DFT results

As measured, BeS (F-43m) has a band gap of 5.5 eV. We ran rSCAN on zinc-blende beryllium sulfide (F-43m) and found that its calculated band-gap energy is 3.58 eV.

When tetragonal IrNiCu2 (P4mm) is calculated with SevenNet-l3i5 (machine-learned potential), the lowest zone-centre optic mode frequency (negative when imaginary) is 83.49 cm-1.

We ran WC on a 2D slab of tungsten ditelluride (uniaxially strained in-plane by +1%, normal to a shortest lattice vector) and found that its electronic density of states near the Fermi level (within about 0.2 eV) is 0.176 states/eV per atom, its energy difference ΔE with respect to the unstrained lattice is 1.443 meV atom⁻¹ and its uniaxial membrane stress (negative in compression) is 1.099 N/m.

We ran LDA on alpha-titanium (+2.4% biaxial strain parallel to (0001)) and found that its electronic density of states near the Fermi level (within about 0.2 eV) is 1.083 states/eV per atom, its energy difference ΔE with respect to the unstrained lattice is 12.16 meV atom⁻¹ and its mean in-plane stress (negative in compression) is 4.828 GPa.

When Se (P3221) is measured, the band gap is 1.8 eV (hexagonal selenium, quoted experimental value). When trigonal selenium is calculated with revPBE, the calculated band-gap energy is 0.46 eV.

We ran r²SCAN on CuO (P42/mmc) (-4.5% biaxial strain in the (001) plane) and found that its electronic density of states near the Fermi level (within about 0.2 eV) is 0.586 states/eV per atom and its average Fermi velocity is 2.815 10⁵ m/s.

We ran rigid-ion Morse (force field) on tetragonal Ba2ZrSnO6 (P4/mmm) (+1% biaxial strain parallel to (001)) and found that its lowest zone-centre optic mode frequency (negative when imaginary) is 94.13 cm-1.

When trigonal In2AlP2As (P3m1) is calculated with GGA-PBEsol (remark: doubtful: it includes the strain energy of another functional's geometry), the formation energy is -0.29 eV atom⁻¹.

We ran LDA on hexagonal NaTaSeS (P-6m2) (remark: doubtful) and found that its direction-averaged hole mass mh (harmonic mean) is 0.491 mₑ.

We ran GGA-PBE on a 2D slab of PtPdSe2S2 (biaxially strained in plane by +0.8%) (remark: doubtful) and found that its direction-averaged hole mass mh (harmonic mean) is 1.769 mₑ.

We ran PBE+U on trigonal ordered Na1.5Li0.5MnO3 (P-31m) and found that its calculated k-mesh bandgap (can be wider than the actual bandgap, values under 0.1 eV given as 0) is 1.82 eV.

When rhombohedral K2RuCl3Br3 (R3m) is calculated with GGA-PBE, the net spin moment is 0.22 μ_B/atom.

When rhombohedral FeMg3S8 (R-3) (-1.5% biaxial strain parallel to (11-20)) is calculated with GGA-PBEsol, the cell length a is 8.205 Å, the lattice parameter c is 10.05 Å, the mass per unit volume is 3.233 g/cm^3, the average distance from each atom to its closest neighbor is 2.222 Å, the min. Fe–1NN distance is 2.267 Å and the distance from Fe to its farthest first-shell neighbor is 2.293 Å.

We ran HSE06@PBE on trigonal ordered AlTe0.5Se0.25S0.25 (P3m1) (in the Ga4Te2SeS lattice) and found that its calculated smallest direct gap is 1.625 eV.

We ran SevenNet-0 (machine-learned potential) on PtPd4NiSi3 (Pm) (remark: doubtful: it relaxed to a cell whose proportions differ from the given one's by over 8%) and found that its formation energy is -0.61 eV atom⁻¹.

When Pb2SbVO6 (Pmm2) is calculated with MACE-MPA-0 (machine-learned potential), the modulus of rigidity (Hill average) is 22.83 GPa and the modulus of elasticity (Hill average) is 59.72 GPa.

When monoclinic chromium(II) bromide (C2/m) (external pressure of 3 GPa) is calculated with GGA-PBE (remark: not the ground state), the highest spin moment of any atom is 3.733 Bohr magnetons.

When La2Au4GaSb (R-3m) is calculated with GGA-PBEsol, the cell length a is 5.030 Å, the lattice parameter c is 24.25 Å, the mass per unit volume is 11.79 g/cm^3, the average distance from each atom to its closest neighbor is 2.903 Å, the min. La–1NN distance is 2.953 Å and the distance from La to its farthest first-shell neighbor is 3.613 Å.

We ran PET-OMat-S (machine-learned potential) on orthorhombic Cd3SeTe2 (Immm) and found that its formation energy is -0.34 eV atom⁻¹.

We ran PBE+U on Ti4Cr2Ag3O13 (C2/m) and found that its net spin moment is 0.23 μ_B/atom.

When TaVO5 (P21/m) (-1.5% biaxial strain in the (010) plane) is calculated with PET-OMat-S (machine-learned potential), the energy difference ΔE with respect to the unstrained lattice is 4.644 meV atom⁻¹ and the mean in-plane stress (negative in compression) is -3.862 GPa.

When orthorhombic ZnSnCSe (I212121) is calculated with r2SCAN+D3(BJ) (remark: doubtful: the gap is so narrow that the bands may be inverted), the electron effective mass m* is 0.29 mₑ.

When tetragonal Si2CGe (P-4m2) is calculated with GGA-PBEsol (remark: without LO-TO splitting), the maximum zone-center phonon frequency (no LO-TO splitting) is 623 cm-1.

When Co3NiSi8 (I4/mmm) is calculated with GGA-PBEsol, the volume is 12.7 Å^3/atom.